Simulation summary

We ran GGA-PBEsol on a (11-20)-cut slab of CdZnO₂ (film thickness ~8 Å, plane indexed on the ordered lattice, Mg replacing the outermost Cd atoms) and found that its ⟨d_NN⟩ is 1.962 angstrom, its vertical height h between the lowest and highest atoms is 6.895 angstrom and its nearest-neighbour distance from a substitution site to the rest of the slab is 1.892 angstrom.
We ran r²SCAN on a neutral As vacancy in ThCr2Si2-type BaPd2As2 (I4/mmm) (25-atom cell) and found that its DOS within ~0.4 eV of E_F is 0.443 states/eV per atom.
We ran MACE-MPA-0 (machine-learned potential) on FePt2Ni2 (R-3m) and found that its cell volume per atom is 13.4 Å³/atom.
We ran GGA-PBEsol on GaAlNAs (P222₁) (remark: doubtful: it includes the strain energy of another functional's geometry) and found that its formation energy from the elements is -0.37 eV atom⁻¹.
We ran WC on a neutral Zr vacancy in Li2ZrTeO6 (R3) (40-atom cell) and found that its net μ_spin per cell is 4 μ_B and its largest on-site spin moment is 0.382 μ_B.
When C substituting for N in HfNCl (R-3m) (under +1.6% of biaxial strain in the (0001) plane (on the ordered crystal's own axes), 1 in 8) is calculated with PBE+D3(BJ), the theoretical largest spacing between adjacent energy levels near the Fermi level is 1.509 eV and the theoretical HOMO-LUMO gap is 0.320 eV. In experiments on undoped HfNCl (β, R-3m), the band gap is 3.5 eV (indirect, approximate).
We ran MACE-MPA-0 (machine-learned potential) on InGaBi₂ (P3m1) and found that its bulk elastic modulus is 34 GPa.
When a (110)-oriented MoPt2-type VPt₂ surface (d_slab = 8.9 Å) is calculated with GGA-PBE, the E_vac − E_F is 5.11 eV.
When α-quartz germanium(IV) oxide is calculated with LDA, the theoretical E_g is 2.98 eV. When it is measured, the band gap is 6.6 eV (hexagonal, quartz type).
We ran GGA-PBEsol on a (0001)-oriented ilmenite-type magnesium metagermanate surface (R-3) (d_slab = 18.3 Å) and found that its theoretical E_g is 3.82 eV. In the lab, bulk MgGeO3 (Pbca) shows an optical gap of 5.68 eV (polycrystal, 295 K, diffuse reflectance).
We ran GGA-PBE on a substitutional Al impurity at the Si site (Al(Si)) (6-fold site) in Ge₃Si₃N₈ (Imm2) (sublattice concentration 1/6) and found that its substitution energy is 0.93 eV.
When Hf7TaC5 (Cm) is calculated with MACE-MPA-0 (machine-learned potential), the bulk elastic modulus is 191 GPa.
We ran LDA on Ta₂W₂Se₇Te (Cm) and found that its cell volume per atom is 20.6 Å³/atom.
We ran LDA on NaLiTa2O6 (R3) and found that its theoretical E_g is 4.53 eV.
We ran PBE+D3(BJ) on TaWS₂Se₂ (P-6m2) and found that its elastic stiffness c44 is 15.87 GPa.
When TaNb2Sb (Ama2) is calculated with r²SCAN, the formation energy from the elements is -0.29 eV atom⁻¹.
We ran r²SCAN on a (001)-oriented rock-salt calcium monotelluride surface (d_slab = 12.6 Å) and found that its theoretical minimum direct energy gap is 2.063 eV.
We ran GGA-PBE on LuScGa₂O₆ (P-3m1) and found that its hole eff. mass (directional harmonic avg.) is 1.189 m_e.
When a nanosheet of Sn₂S₃Se (Cm) (1-layer slab) is calculated with rev-vdW-DF2 (remark: doubtful), the VBM depth below vacuum is 6.41 eV.
We ran SevenNet-l3i5 (machine-learned potential) on the (110) surface of CrSi2 (I4/mmm) (4.3 Å film) and found that its surface energy γ is 1.71 J/m^2.
We ran r²SCAN+D3(BJ) on a neutral O interstitial (Oᵢ) in PdHf₂ (Fm-3m) (24 atoms per supercell) and found that its DOS within ~0.4 eV of E_F is 1.098 states/eV per atom.
We ran GGA-PBE on niobium indium carbide MAX phase and found that its DOS within ~0.4 eV of E_F is 0.452 states/eV per atom.
When a (11-20)-oriented Mg₂CdZnO₄ surface (P3m1) (d_slab = 6.7 Å) is calculated with MACE-MPA-0+D3(BJ) (machine-learned potential), the surface energy γ is 1.27 J/m^2.
We ran optB88-vdW on a neutral Ti interstitial in Ti5Ge3 (P63/mcm) (32-atom cell) and found that its DOS within ~0.4 eV of E_F is 0.779 states/eV per atom.
We ran GGA-PBEsol on a substitutional B impurity at the Si site (B(Si)) (site 2 of 2) in alpha-trisilicon tetranitride (sublattice concentration 1/12) and found that its theoretical largest spacing between adjacent energy levels near the Fermi level is 4.575 eV and its theoretical HOMO-LUMO gap is 0.000 eV. When undoped Si3N4 (P31c) is measured, the optical gap is 5.6 eV (powder, diffuse reflectance edge).
We ran PET-OMat-S (machine-learned potential) on W₂CoB₂ (Immm) and found that its formation energy from the elements is -0.46 eV atom⁻¹.
When a neutral W vacancy (V(W)) in Nb₂WCN₂ (P3m1) (24-atom supercell, referenced to the pure elements) is calculated with GGA-PBE, the formation energy E_f is 4.91 eV.
When a (11-20)-oriented AlBAs₂ surface (R3m) (d_slab = 9.1 Å) is calculated with HSE, the theoretical E_g is 1.01 eV.
When a nanosheet of moly disulfide is calculated with r²SCAN, the VBM depth below vacuum is 6.12 eV.
When a (100)-oriented GaAl₄As₅ surface (Imm2) (d_slab = 8.1 Å) is calculated with RPBE (remark: doubtful: it includes the strain energy of another functional's geometry), the surface energy γ is 0.61 J/m^2.
When boron subarsenide (R-3m) is calculated with HSEsol, the theoretical largest spacing between adjacent energy levels near the Fermi level is 3.392 eV and the theoretical HOMO-LUMO gap is 3.392 eV. Measurements on it find a band gap of 3.37 eV (294 K, photoluminescence).
We ran GGA-PBE on the (11-20) surface of InAlPAs (R3m) (8.2 Å film) and found that its surface energy γ is 0.52 J/m^2.